How well do first-principles methods describe Na3InS3 (C2/c)?

Volume. Calculations give 24.58 Å³/atom with r2SCAN+rVV10 and 25.07 Å³/atom with r²SCAN. In the lab it is 25.03 Å³/atom (diffraction).